Simulation summary

At the MS1 level, Mg3BN3 (P4/mmm) shows a volume of 10.7 Å^3/atom. In experiments on Mg3BN3 (P63/mmc), the volume is 12.46 Å³/atom (diffraction).
According to PBEsol, Cd2Sn2P3Sb (C2) (+3% biaxial strain in the (010) plane) has a volume of 27.7 Å^3/atom.